With Stillinger-Weber (force field), we obtain for Zn₄SeTe₂S (Cm) a volume of 25 A^3/atom.

With GGA-PBEsol, we obtain for Ru₆W₂SiGe₃ (I4mm) a volume of 14 A^3/atom.

With PET-MAD-S 1.6 (machine-learned potential), we obtain for Ag₅Pd₆Mg (Cmmm) a volume of 16 A^3/atom.

Calculations on GaBaSbF (P4/nmm) with PET-MAD-S 1.6 (machine-learned potential) yield a volume of 25 A^3/atom.

Calculations on Ni₂FeMn (R3m) with GGA-PBEsol (remark: doubtful) yield a volume of 10 A^3/atom.

With GGA-PBEsol, we obtain for AlV₄MgC₂ (P6̄m2) a volume of 12 A^3/atom.

Calculations on Bi₂SnAuAg₄ (P4̄m2) with r²SCAN yield a volume of 22 A^3/atom.

With EAM (force field), we obtain for Ag₃Au₄ (Immm) a volume of 17 A^3/atom.

Calculations on bismuth diselenide (P1̄) with PET-MAD-S 1.6+D3(BJ) (machine-learned potential) yield a volume of 29 A^3/atom.

Calculations on CoZrGe (P4/nmm) with GGA-PBEsol yield a volume of 15 A^3/atom.

Calculations on FeNbP (Pnma) with GGA-PBEsol yield a volume of 12 A^3/atom.

Calculations on In₃Pt₂Sr (Cmcm) with PET-MAD-S 1.6 (machine-learned potential) yield a volume of 23 A^3/atom.

With PET-OMat-S (machine-learned potential), we obtain for Nb₄Ta₄Zr₃Hf (Cm) a volume of 20 A^3/atom.

With GGA-PBEsol, we obtain for SnAg₈ (I4/mmm) a volume of 17 A^3/atom.

Calculations on PbCuNb₆ (Pm3̄) with r²SCAN yield a volume of 18 A^3/atom.

Calculations on Sc₂Sb (P4/nmm) with GGA-PBEsol yield a volume of 22 A^3/atom. When it is measured, the volume is 23.09 Å³/atom (293 K, diffraction).

Calculations on Mo3Pt2N (P4132) with r²SCAN yield a volume of 13 A^3/atom.

Calculations on MnSc₂MgO₆ (R3̄) with r²SCAN yield a volume of 11 A^3/atom.

Calculations on GaRbH (C2/m) with SevenNet-l3i5+D3(BJ) (machine-learned potential) yield a volume of 23 A^3/atom.

With r²SCAN, we obtain for Hf2Au8Zn (Immm) a volume of 18 A^3/atom.

With HISS, we obtain for Cu₄Pt₅Pd (P2/m) a volume of 14 A^3/atom.

With r²SCAN, we obtain for IrRuS₄ (P2₁/c) a volume of 15 A^3/atom.

With r²SCAN, we obtain for InHf₃Ti₁₂ (Imm2) a volume of 18 A^3/atom.

Calculations on ordered Ge₀.₄Si₀.₆ (C2/c) with r²SCAN yield a volume of 21 A^3/atom.